Simulation summary

Calculations on wurtzite ZnS with HSE06+D3 yield an electronic dielectric constant of 5.11. As measured, ZnS (F-43m) has an electronic permittivity of 5.13. With RPBE, we obtain for KTiO(AsO4) in Pna21 (remark: of the electrons alone, at long wavelengths) a refractive index (RI) of 1.90 and an optical birefringence of 0.0827. Experiment gives it a size of the birefringence of 0.0863 (at 1064 nm). Calculations on CeB<sub>6</sub> (cerium boride) in Pm-3m with SCAN (remark: in its own antiferromagnetic order) yield a magnetic moment of 0.00 μB/atom. With RPBE, we obtain for hexagonal close-packed Zn (remark: the same as without the splitting, since it has no polar mode) a highest Γ-point phonon frequency including LO-TO splitting of 118 1/cm. Calculations on CaTi2O4-type MgCr<sub>2</sub>O<sub>4</sub> with revPBE yield a calculated smallest valence-to-conduction band separation at the same k-point of 1.30 eV. As measured, MgCr2O4 (Fd-3m) has a band gap of 2.98 eV (nanostructure). With BEEF-vdW, we obtain for HfB2O5 in P21/c an E<sub>f</sub> of -2.77 eV/atom. Calculations on orthorhombic GeS in Pnma with PET-OMat (a learned potential that was trained on PBE), at its own relaxed structure and not DFT's yield a volume per atom of 22.3 Å3/atom. When it is measured, the volume is 20.54 Å³/atom (diffraction). Calculations on alpha-InCl with r²SCAN+D4 yield a volume per atom of 30.2 Å3/atom. When it is measured, the volume is 29.56 Å³/atom (diffraction). With r²SCAN0, we obtain for Cs<sub>2</sub>AgF<sub>4</sub> (cesium silver fluoride) in Cmce a calculated smallest valence-to-conduction band separation at the same k-point of 4.35 eV. With r²SCANh, we obtain for cubic BaF<sub>2</sub> in Fm-3m a calculated band gap of 8.40 eV. In the lab, BaF2 (Fm-3m) shows a band gap of 10.59 eV (fluorite, low temperature). With DFT-PBE, we obtain for BaFe12O19 in P63/mmc a spin moment of iron of 3.56 μ_B and a spin moment of oxygen of 0.40 μ_B. In experiments on it, the ordered moment is 4.27 μB (single crystal, for Fe, 4 K, single-crystal neutron diffraction). Calculations on FeSb2O4 in P42/mbc with MS2 (remark: without LO-TO splitting) yield a highest-frequency Γ mode without LO–TO splitting of 655 1/cm. When it is measured, the highest zone-centre phonon is 709 cm⁻¹ (polarised Raman). With HSEsol, we obtain for CsCl-type ErAu a volume per atom of 21.7 Å3/atom. In experiments on it, the volume is 22.08 Å³/atom (diffraction). With vdW-DF3-opt2, we obtain for rock-salt PbSe in Fm-3m an isotropic shear modulus of 29.1 GPa, a Young's modulus (isotropic average) of 73.5 GPa, a polycrystalline Poisson's ratio ν of 0.263, a C<sub>11</sub> of 134 GPa, a C<sub>12</sub> of 10.7 GPa and a C<sub>13</sub> of 10.7 GPa. When it is measured, the shear modulus is 25.3 GPa (300 K, from measured sound speeds, ultrasonic pulse-echo), the Young's modulus is 66.9 GPa (clausthalite), the Poisson's ratio is 0.291 (isotropic average of measured elastic constants), the C11 is 123.7 GPa (300 K) and the C12 is 19.8 GPa (rock salt, 195.8 K). With DFT-PBE, we obtain for SrMg3SiN4 in I41/a an E<sub>f</sub> of -0.97 eV/atom. With revPBE+D3, we obtain for half-Heusler TiCoSb a P-wave velocity of 5.97 km s⁻¹, a shear wave velocity of 3.35 km s⁻¹ and a Debye temperature (Θ<sub>D</sub>) of 438 K. Experiment gives it a longitudinal speed of sound of 5.691 km/s (half-Heusler, ceramic), a transverse speed of sound of 3.23 km/s (half-Heusler, ceramic) and a Debye temperature of 417 K (half-Heusler, from elastic constants, sound velocity measurement). Calculations on KAl<sub>3</sub>(SO<sub>4</sub>)<sub>2</sub>(OH)<sub>6</sub> in R-3m with DFT-PBEsol yield a volume per atom of 9.3 Å3/atom. As measured, it has a volume of 9.32 Å³/atom (diffraction). With HSEsol, we obtain for pyrope garnet Mg<sub>3</sub>Al<sub>2</sub>Si<sub>3</sub>O<sub>12</sub> a highest Γ-point phonon frequency including LO-TO splitting of 1088 1/cm. With DFT-HSE06, we obtain for AuCu3-type LuPd<sub>3</sub> an E<sub>f</sub> of -1.03 eV/atom. Calculations on NaCrSi2O6 in C2/c with PBE0 yield a spin moment of chromium of 2.43 μ_B. In experiments on it, the ordered moment is 2.3 μB (for Cr). With LAK, we obtain for KCl (potassium chloride) a C<sub>33</sub> of 58.2 GPa, a C<sub>44</sub> of 6.8 GPa and a C<sub>66</sub> of 6.8 GPa. Experiment gives it a C44 of 6.2 GPa (rock-salt, single crystal, 293 K). Calculations on MnGa4 in Im-3m with rVV10 yield a spin moment of manganese of 1.16 μ_B. As measured, it has an ordered moment of 0.8 μB (cubic PtHg4 type, for Mn, 1.5 K, neutron powder diffraction). With DFT-HSE06, we obtain for cubic PbF<sub>2</sub> an E<sub>f</sub> of -2.40 eV/atom. When it is measured, the formation enthalpy is -675.99 kJ/mol (beta, 298.15 K). With optB88-vdW, we obtain for PdH in Fm-3m a volume per atom of 8.8 Å3/atom. In experiments on it, the volume is 8.52 Å³/atom (diffraction).